Computed values

W2VSnSe8 [P3m1] | LDA | net magnetization 0.07 Bohr magnetons per atom
Ba2WCuO6 [#139], +2% biaxial strain in the (001) plane, other dimensions held | HSE06 | net magnetization 0.10 Bohr magnetons per atom
Ti2CoAl5 [#123] | PBEsol | net magnetization 0.11 Bohr magnetons per atom
VCo [#221], +1.5% uniaxial strain along [111] | HSE03 | net magnetization 1.01 Bohr magnetons per atom
Na3NiO2 [#136], spins alternating (001) planes | WC | net magnetization 0.00 Bohr magnetons per atom
Ta5Mn4Fe [#123], at 16 GPa | r2SCAN | net magnetization 0.06 Bohr magnetons per atom
CoCu2Ni2 [#107] | HSE12 | net magnetization 0.74 Bohr magnetons per atom
Cr3Ge [#225], +1% biaxial strain in the (111) plane, other dimensions held | PBEsol | net magnetization 0.48 Bohr magnetons per atom
Mn3Pt2Fe3 [#166] | PBEsol (remark: not the ground state) | net magnetization 1.97 Bohr magnetons per atom
Mn2Pt3Au3 [Pmmm] | r2SCAN | net magnetization 1.16 Bohr magnetons per atom
Co2NiGa [#123], on the lattice of Pt2NiGa | r2SCAN+SOC | net magnetization 0.96 Bohr magnetons per atom
PuRu2Si2 [#69], +3.6% biaxial strain in the (001) plane, other dimensions held | PBEsol+SOC (remark: not the ground state) | net magnetization 0.00 Bohr magnetons per atom
Mn3Sn [P63/mmc], +3.6% shear strain between [0001] and [1-100] | r2SCAN | net magnetization 2.79 Bohr magnetons per atom
MnGa2S4 [#164] | rVV10+SOC (remark: not the ground state) | net magnetization 0.70 Bohr magnetons per atom
WVSTe3 [#156] | TASK | net magnetization 0.17 Bohr magnetons per atom
L10 FeNi [#123] | r2SCAN | net magnetization 1.71 Bohr magnetons per atom; vs observed: Fe0.5Ni0.5 (alloy, Fm-3m): saturation moment per atom = 1.65 μB (magnetisation)
Ta3Co2Mo4 [#164] | r2SCAN | net magnetization 0.47 Bohr magnetons per atom
TiMnO4 [#14] | WC | net magnetization 0.00 Bohr magnetons per atom
Co4Ru3Al [Cm] | PBEsol | net magnetization 0.58 Bohr magnetons per atom
NbW2Co4 [#107] | MS-PBEl | net magnetization 0.88 Bohr magnetons per atom
PuTl3 [#221], +4.5% biaxial strain in the (111) plane | r2SCAN+SOC | net magnetization 0.00 Bohr magnetons per atom
Mg6FeCoC8 [#2] | HSE06 | net magnetization 0.19 Bohr magnetons per atom
FeTi2Si2 [#127] | r2SCAN | net magnetization 0.38 Bohr magnetons per atom
Cs2NaVI6 [#164], +4.5% shear strain between [1-100] and [0001] | MS0 | net magnetization 0.20 Bohr magnetons per atom
TaMoIr2Co4 [#65] | PBEsol | net magnetization 0.08 Bohr magnetons per atom
Cr2NiCu [#123], on the lattice of Cr2PtCu | HSE12 | net magnetization 0.00 Bohr magnetons per atom
VPd3 [#194] | HISS | net magnetization 0.69 Bohr magnetons per atom
FePd8Cu2 [#12], +2% biaxial strain in the (001) plane | HISS | net magnetization 0.51 Bohr magnetons per atom
Mn3Se4 [#176], spins ferromagnetic | MS0 | net magnetization 1.86 Bohr magnetons per atom
ordered TiW0.5Mo0.5Co4 [#156], at 3 GPa | PBEsol | net magnetization 0.38 Bohr magnetons per atom
NpP [#187] | r2SCAN | net magnetization 1.99 Bohr magnetons per atom
D019 Ni3In, -2.4% uniaxial strain along [0001], other dimensions held | PBEsol | net magnetization 0.11 Bohr magnetons per atom